Computed values

Within r²SCAN, Be4P6N12S [I-43m, cubic] is found to have an average volume per atom of 10 Å³ per atom. Within r2SCAN+U, Na3VO4 (sodium orthovanadate) [Fmm2, orthorhombic] (spin-restricted) is found to have an average volume per atom of 13 Å³ per atom. Cs4NaGdO4 [I222] was studied in r²SCAN, where its average volume per atom equals 25 Å³ per atom. Within r²SCAN, Mg2ScAlO5 [P63/mmc, hexagonal] is found to have an average volume per atom of 11 Å³ per atom. NaSi2H [P3m1, trigonal] was studied in r2SCAN+rVV10, where its average volume per atom equals 17 Å³ per atom. In the lab, ZrGeO4 (I41/a) shows a volume of 10.41 Å³/atom (diffraction). scheelite-type zirconium germanate was studied in r2SCAN+rVV10, where its average volume per atom equals 10 Å³ per atom. Within r²SCAN, AcRuGa2 [Cmcm, orthorhombic] is found to have an average volume per atom of 21 Å³ per atom. Within r²SCAN, Sm2Bi4O9 [P21212, orthorhombic] (spin-restricted) is found to have an average volume per atom of 17 Å³ per atom. Er5Pt4 [R-3m, rhombohedral] was studied in r²SCAN, where its average volume per atom equals 22 Å³ per atom. Within r²SCAN, DyCoAl4Si2 [P4/mmm] is found to have an average volume per atom of 17 Å³ per atom. Experimentally, TiO2 (P42/mnm) has a volume of 10.39 Å³/atom (diffraction). Within HSE06+D3, TiO2 (titanium dioxide) [Pmmn, orthorhombic] is found to have an average volume per atom of 11 Å³ per atom. Within r2SCAN+D4, RhOF [Pmmn] is found to have an average volume per atom of 11 Å³ per atom. Experiment gives LaPt2B (P6222) a volume of 17.38 Å³/atom (diffraction). Within r²SCAN, LaPt2B [P6222, hexagonal] is found to have an average volume per atom of 18 Å³ per atom. Within r²SCAN, Cu2ZrSn [P63/mmc, hexagonal] is found to have an average volume per atom of 17 Å³ per atom. Within PBEsol, rock salt thorium monocarbide is found to have an average volume per atom of 19 Å³ per atom. Within r2SCAN+rVV10, NaSbSe2 [C2/c, monoclinic] is found to have an average volume per atom of 26 Å³ per atom. Within r2SCAN+D4, ZnAsO2Cl [P4mm, tetragonal] is found to have an average volume per atom of 16 Å³ per atom. Experimentally, KLiTe (P4/nmm) has a volume of 30.12 Å³/atom (diffraction). KLiTe [P4/nmm, tetragonal] was studied in r2SCAN+rVV10, where its average volume per atom equals 30 Å³ per atom. Sc5Ga7O18 [P31m, trigonal] was studied in r²SCAN, where its average volume per atom equals 11 Å³ per atom. La2SbI2 [P-3m1] was studied in rev-vdW-DF2, where its average volume per atom equals 39 Å³ per atom. ZnIn2Ga2O7 [P-6m2, hexagonal] was studied in r²SCAN, where its average volume per atom equals 12 Å³ per atom. LuZrF7 [P-1, triclinic] was studied in r²SCAN, where its average volume per atom equals 14 Å³ per atom. Within r²SCAN, ZnBeS2 [P-4m2, tetragonal] is found to have an average volume per atom of 17 Å³ per atom. Na2PdAs2 [Cmcm, orthorhombic] was studied in r2SCAN+rVV10, where its average volume per atom equals 22 Å³ per atom.